Simulation summary

r2SCAN predicts that InGa2 (R-3m) has an electronic density of states near the Fermi level (within about 0.2 eV) of 0.347 states/eV per atom, a mean carrier speed at the Fermi energy of 11.43 10⁵ m/s, a ħω_p (directional average) of 7.774 eV, an intraband plasma energy for polarisation parallel to the basal plane of 7.249 eV, a c-axis Drude plasma frequency of 8.731 eV and a direction-averaged ρλ of 10.42 10⁻¹⁶ Ω m².
r²SCAN+rVV10 predicts that CsLiZrF6 (P312) has a volume per atom of 18.2 Å3/atom.
As measured, Au (Fm-3m) has a shear modulus of 27 GPa (polycrystal, pure, annealed), a Young's modulus of 74.5 GPa (electrodeposit), a C11 of 186 GPa (fcc, single crystal, 298 K) and a C12 of 164.5 GPa (single crystal). PBEsol predicts that Au (#225) has an electronic density of states near the Fermi level (within about 0.2 eV) of 0.284 states/eV per atom, a mean carrier speed at the Fermi energy of 13.36 10⁵ m/s, a Voigt–Reuss–Hill shear modulus of 23.87 GPa, a VRH Young's modulus of 68.51 GPa, a c11 of 192.8 GPa and a c12 of 166.1 GPa.
r2SCAN predicts that Pb₃Hg₂S₃Te₂ (#160) (remark: doubtful: the gap is so narrow that the bands may be inverted) has a me* of 0.17 m0.
PBEsol predicts that AgAlSe₂ (#115) ((001) in-plane biaxial strain of -1.2%) has a strain energy of 1.584 meV atom⁻¹ and a mean biaxial stress (tension positive) of -0.740 GPa.
r2SCAN predicts that NaSrTeI (#160) has a calculated lowest direct bandgap of 3.207 eV.
When unstrained NbS (P-6m2) is measured, the volume is 15.55 Å³/atom (diffraction). rev-vdW-DF2 predicts that NbS (#187) ((101̄0) in-plane biaxial strain of -1%) has a volume per atom of 15.6 Å3/atom.
HSE06 predicts that AuGePSe (R3m) has a formation energy of -0.02 eV atom⁻¹.